Calculated properties

β-LiGaO2 / HSE06 hybrid DFT / calculated band gap 5.09 eV [expt.: band gap = 5.6 eV (powder, optical band gap)]
UO2Br2 (Cmmm) / r²SCAN+rVV10 / calculated band gap 1.68 eV
CaMn2N2 (P-3m1) / HSE06 hybrid DFT / calculated band gap 1.37 eV
Rb2Ge2Se5 (Cmcm) / HSE06 hybrid DFT / calculated band gap 2.95 eV
Na4ZrTi4O12 (P-3) / HSE06 hybrid DFT / calculated band gap 4.84 eV
Ca3In2Si3O12 garnet / HSE06 hybrid DFT / calculated band gap 5.67 eV
MgSi2O5 (P2/c) / r2SCAN meta-GGA / calculated band gap 5.62 eV
Sr2OI2 (Ibam) / HSE06 hybrid DFT / calculated band gap 4.35 eV